Formula & Space group & System & Functional & Remark & Result & experimental value \\
\hline
Al3AsP2 & No. 156 & under biaxial strain of +0.75% in the (10-10) plane & DFT (PBEsol) & - & calculated band-gap energy 1.13 eV & - \\
tetragonal perovskite BaO3Ti & - & - & DFT (PBEsol) & - & average volume per atom 12.7 Å^3/atom & volume 12.86 Å³/atom (diffraction) \\
NTi & - & cell parameters taken from HfN & DFT (PBEsol) & without LO-TO splitting & ω_max(Γ) 318 cm⁻¹ & - \\
HfN3TiV & No. 156 & under biaxial strain of +0.8% in the (10-10) plane & PET-OMat-S (machine-learned potential) & - & E(ε) − E(0) 1.744 meV atom⁻¹; mean biaxial stress (tension positive) 3.435 GPa & - \\
HgPb4SeTe4 & No. 160 & - & rev-vdW-DF2 & - & ΔEf -0.34 eV per atom & - \\
AuBr6Cs2P & No. 123 & - & rev-vdW-DF2 & - & density of states within about 0.2 eV of the Fermi energy 0.144 states/eV per atom & - \\
Ge2SnTe3 & No. 123 & - & revPBE & doubtful: it includes the strain energy of another functional's geometry & ΔEf -0.10 eV per atom & - \\
ordered Ge0.75Si0.25O2 & No. 5 & [100] axis strained uniaxially by +1% & HSE06@PBE & - & calculated direct gap Eg,dir 5.485 eV & - \\